First-principles data

Fe8CoNi3 in C2/m
functional: hybrid DFT (HSE06)
net magnetic moment μ: 2.5 μB per atom

Cu3Au-type Mn3Ge, +2.4% uniaxial strain along [001], other dimensions held
functional: DFT (PBEsol)
net magnetic moment μ: 1.3 μB per atom
measured: unstrained Mn3Ge (D0_22, I4/mmm): saturation moment per atom = 0.23 μB (298 K, composition Mn3.4Ge)

cubic GaAu2Mn in Fm-3m, +1.2% uniaxial strain along [110]
functional: HISS
net magnetic moment μ: 1.1 μB per atom

FeCo in Amm2
functional: OFR2
net magnetic moment μ: 2.0 μB per atom
measured: FeCo (phase not stated): saturation moment per atom = 2.4 μB (293 K)

tetragonal GaCo2Y3 in P4/mmm
functional: PBEsol+SOC
net magnetic moment μ: 0.2 μB per atom

cubic FeZrBa2O6 in Fm-3m
functional: DFT (r2SCAN)
net magnetic moment μ: 0.4 μB per atom

tetragonal Mn2LaSi2 in I4/mmm
functional: DFT (PBEsol)
net magnetic moment μ: 0.7 μB per atom
measured: saturation moment per atom = 0.616 μB (ThCr2Si2 type, powder, 4.2 K, at 20 kOe, Faraday method)

tetragonal MgCoHf4 in P4/mmm
functional: DFT (r2SCAN)
net magnetic moment μ: 0.1 μB per atom

orthorhombic FeNiCo in Imm2
functional: DFT (r2SCAN)
net magnetic moment μ: 1.8 μB per atom
measured: Fe0.333Co0.333Ni0.333 (alloy, Fm-3m): saturation moment per atom = 1.702 μB (5 K, SQUID magnetometry)

trigonal CMn2 in P-3m1
functional: mBEEF
net magnetic moment μ: 1.8 μB per atom

tetragonal RhFe2Ta in I4/mmm
functional: BEEF-vdW
net magnetic moment μ: 1.1 μB per atom

orthorhombic Pt5Fe in Cmmm
functional: HISS
net magnetic moment μ: 1.0 μB per atom